{"formula": "Ag2Bi2O2SeS", "sg": "P4mm", "xc": "DFT-r2SCAN", "phonon frequency ω of the mode with the highest Raman intensity [1/cm]": 54, "area percentage of the strongest Raman peak": 64, "Raman efficiency (strongest line) [×10⁻⁹ per cm per sr]": 19000, "Raman scattering efficiency integrated over the whole spectrum [×10⁻⁹ per cm per sr]": 30000, "average electronic contribution to the dielectric constant": 10.36}
{"formula": "zinc indium selenide", "sg": "P-42m, #111", "xc": "r2SCAN+rVV10 and r2SCAN", "phonon frequency ω of the mode with the highest Raman intensity [1/cm]": 147, "area percentage of the strongest Raman peak": 34, "Raman efficiency (strongest line) [×10⁻⁹ per cm per sr]": 3000, "Raman scattering efficiency integrated over the whole spectrum [×10⁻⁹ per cm per sr]": 8800, "average electronic contribution to the dielectric constant": 6.90, "lab value": "ZnIn2Se4 (I-4): electronic permittivity = 6.84 (film, nanostructure, transmittance and reflectance)"}
{"formula": "aluminum oxyhydroxide", "sg": "Cmc2_1, #36", "xc": "r2SCAN+rVV10 and r2SCAN", "phonon frequency ω of the mode with the highest Raman intensity [1/cm]": 3048, "area percentage of the strongest Raman peak": 45, "Raman efficiency (strongest line) [×10⁻⁹ per cm per sr]": 52, "Raman scattering efficiency integrated over the whole spectrum [×10⁻⁹ per cm per sr]": 120, "average electronic contribution to the dielectric constant": 2.74}
{"formula": "La2Zr2O7", "sg": "Cmc21", "xc": "DFT-r2SCAN", "phonon frequency ω of the mode with the highest Raman intensity [1/cm]": 348, "area percentage of the strongest Raman peak": 12, "Raman efficiency (strongest line) [×10⁻⁹ per cm per sr]": 76, "Raman scattering efficiency integrated over the whole spectrum [×10⁻⁹ per cm per sr]": 620, "average electronic contribution to the dielectric constant": 4.41}
{"formula": "SrCaB5O9Cl·H2O", "sg": "P1, #1", "xc": "DFT-r2SCAN", "phonon frequency ω of the mode with the highest Raman intensity [1/cm]": 3491, "area percentage of the strongest Raman peak": 20, "Raman efficiency (strongest line) [×10⁻⁹ per cm per sr]": 21, "Raman scattering efficiency integrated over the whole spectrum [×10⁻⁹ per cm per sr]": 100, "average electronic contribution to the dielectric constant": 2.76}
{"formula": "MgNiO3", "sg": "R-3", "xc": "r2SCAN+U and r2SCAN", "phonon frequency ω of the mode with the highest Raman intensity [1/cm]": 692, "area percentage of the strongest Raman peak": 35, "Raman efficiency (strongest line) [×10⁻⁹ per cm per sr]": 2700, "Raman scattering efficiency integrated over the whole spectrum [×10⁻⁹ per cm per sr]": 7700, "average electronic contribution to the dielectric constant": 6.97}
{"formula": "CaGe(BO3)2", "sg": "R-3, #148", "xc": "DFT-r2SCAN", "phonon frequency ω of the mode with the highest Raman intensity [1/cm]": 462, "area percentage of the strongest Raman peak": 63, "Raman efficiency (strongest line) [×10⁻⁹ per cm per sr]": 72, "Raman scattering efficiency integrated over the whole spectrum [×10⁻⁹ per cm per sr]": 110, "average electronic contribution to the dielectric constant": 3.11}
{"formula": "GaTe", "sg": "R3m", "xc": "r2SCAN+rVV10 and r2SCAN", "phonon frequency ω of the mode with the highest Raman intensity [1/cm]": 103, "area percentage of the strongest Raman peak": 93, "Raman efficiency (strongest line) [×10⁻⁹ per cm per sr]": 10000, "Raman scattering efficiency integrated over the whole spectrum [×10⁻⁹ per cm per sr]": 11000, "average electronic contribution to the dielectric constant": 8.56, "lab value": "GaTe (C2/m): electronic permittivity = 6.2"}